Simulation summary

* ScAlN2 (R-3m), +1.12% shear strain between [0001] and [11-20]: PBEsol bulk modulus K 233 GPa
* Al<sub>3</sub>Co (P4/mmm, tetragonal): EAM (force field) bulk modulus K 87 GPa
* rock-salt titanium(IV) carbide (Fm-3m, cubic): PBE bulk modulus K 254 GPa [experiment: bulk modulus = 242 GPa (rock-salt)]
* ordered Hf<sub>0.25</sub>Zr<sub>0.75</sub>N (Pm-3m, cubic): PET-OMAD-S (machine-learned potential) bulk modulus K 249 GPa
* NaCl-type lutetium(III) nitride: PET-OMAD-S (machine-learned potential) bulk modulus K 154 GPa
* C15 Pd<sub>2</sub>Ca: PBEsol bulk modulus K 109 GPa
* Ru<sub>2</sub>AgNi (P4/mmm, tetragonal): r2SCAN bulk modulus K 229 GPa
* ordered PbTe<sub>0.25</sub>Se<sub>0.75</sub> (Pm-3m, cubic): LDA bulk modulus K 58 GPa
* antifluorite Li2S (Fm-3m): PBEsol bulk modulus K 42 GPa [experiment: bulk modulus = 41 GPa]
* PtHfSi (Pnma, orthorhombic): PET-OMAD-S (machine-learned potential) bulk modulus K 187 GPa
* Na<sub>4</sub>H<sub>3</sub>F (Pm-3m, cubic): PET-OMAD-S (machine-learned potential) bulk modulus K 29 GPa
* m-lanthanum orthoniobate: PET-OMAD-S (machine-learned potential) bulk modulus K 117 GPa [experiment: bulk modulus = 111 GPa]
* WVN2 (P-6m2): PBEsol bulk modulus K 377 GPa
* cubic perovskite potassium metatantalate, at 4 GPa: PET-OMAD-S (machine-learned potential) bulk modulus K 210 GPa [experiment: KTaO3 (cubic perovskite, Pm-3m) at ambient pressure: bulk modulus = 235 GPa (adiabatic)]
* B2 ScCu: PBEsol bulk modulus K 98 GPa
* LaAg3B2 (P6/mmm): PBEsol bulk modulus K 129 GPa
* CuRuWTi (P4mm, tetragonal): MACE-MPA-0 (machine-learned potential) bulk modulus K 204 GPa
* TiHf<sub>2</sub>C<sub>3</sub> (P-3m1, trigonal): r2SCAN bulk modulus K 247 GPa
* A15 V<sub>3</sub>Ge (Pm-3n, cubic): PBEsol bulk modulus K 202 GPa [experiment: bulk modulus = 168 GPa]
* NbV (Pm-3m): revPBE bulk modulus K 168 GPa [experiment: NbV (alloy, Im-3m): bulk modulus = 153.8 GPa (from elastic constants measured by in-situ neutron diffraction)]
* MoNb (Pm-3m, cubic): PBE bulk modulus K 216 GPa
* B1 lithium bromide: PBEsol bulk modulus K 29 GPa [experiment: bulk modulus = 23.8 GPa (rocksalt, 293 K)]
* CsK2P (Fm-3m): PBEsol bulk modulus K 17 GPa
* rock-salt rubidium hydride (Fm-3m, cubic): PBEsol bulk modulus K 12 GPa [experiment: bulk modulus = 10 GPa (powder, high-pressure X-ray diffraction)]
* PbSc<sub>3</sub>Se<sub>4</sub> (Pm-3m, cubic): PBE bulk modulus K 69 GPa
* TiSi<sub>3</sub>C<sub>4</sub> (P-4m2, tetragonal), +1% biaxial strain in the (001) plane: PBEsol bulk modulus K 196 GPa
* ordered Ga<sub>0.5</sub>Al<sub>0.5</sub>N (P4/mmm, tetragonal): PET-OMAD-S (machine-learned potential) bulk modulus K 229 GPa
* Ga<sub>2</sub>Li<sub>3</sub> (R-3m, rhombohedral): PBEsol bulk modulus K 41 GPa
* ZnTe (F-43m), +3% uniaxial strain along [111]: PBEsol bulk modulus K 47 GPa [experiment: unstrained ZnTe (cubic ZnS type, F-43m): bulk modulus = 51 GPa (mean cation polyhedral modulus, equals crystal's by symmetry)]
* rutile-type magnesium dihydride: PBEsol bulk modulus K 52 GPa [experiment: bulk modulus = 45 GPa (TiO2 type)]
* CsCl-type RuZr: r2SCAN bulk modulus K 192 GPa
* 2H-SiC (P63mc), +0.5% biaxial strain in the (10-10) plane: PBEsol bulk modulus K 215 GPa [experiment: unstrained SiC (cubic, F-43m): bulk modulus = 210 GPa (293 K, polycrystal average from single-crystal data)]